Computed values

Compound; lab value; Theory; Volume [Å³/atom]
scrutinyite-type SnO₂; SnO2 (P42/mnm): volume 11.91 Å³/atom (diffraction); rev-vdW-DF2; 12.5